Task: estimate the PBE0@PBE result for the (11-20) Al₂CS surface (R3m) (8.6 Å film).
Answer: calculated Eg^dir 2.315 eV

Q: What does PBEsol+D3(BJ) give for ZnHgF₄ (Cmmm)?
A: The calculated Eg^dir is 1.742 eV.

Q: What does HSE06@PBE give for the (010) dizinc stannate surface (Pbam) (14.6 Å film)?
A: The calculated Eg^dir is 3.127 eV.

Task: estimate the DFT (PBEsol) result for the (001) hafnium oxysulfide surface (P2₁3) (5.6 Å film).
Answer: calculated Eg^dir 2.735 eV

Task: estimate the DFT-LDA result for TiO2-II (Pbcn).
Answer: calculated Eg^dir 2.681 eV
When TiO2 (anatase, I41/amd) is measured, the smallest direct gap is 3.5 eV.

Task: estimate the DFT (PBEsol) result for a (010) slab of diaspore (HAlO₂) (Pnma) (7.1 Å film).
Answer: calculated Eg^dir 3.927 eV

Task: estimate the DFT (PBE) result for low cristobalite (silicon(IV) oxide).
Answer: calculated Eg^dir 5.777 eV
In experiments on SiO2 (P42/mnm), the optical gap is 8.75 eV (single crystal, 290 K, optical absorption threshold).

Task: estimate the HSE06 hybrid DFT result for the (010) surface of NaBS2 (P21/c) (8.2 Å film).
Answer: calculated Eg^dir 3.263 eV

Task: estimate the DFT (PBE) result for CaFI (P6₃/mmc).
Answer: calculated Eg^dir 3.803 eV

Q: What does PBE0@PBE give for the (001) Hf₂N₂O surface (C2/c) (4.8 Å film)?
A: The calculated Eg^dir is 2.574 eV.

Task: estimate the DFT (PBEsol) result for zinc silicon nitride (P3m1).
Answer: calculated Eg^dir 0.677 eV

Task: estimate the HSE06@PBE result for the (100) surface of Cd2ZnS2Se (I-4m2) (6.1 Å film).
Answer: calculated Eg^dir 2.413 eV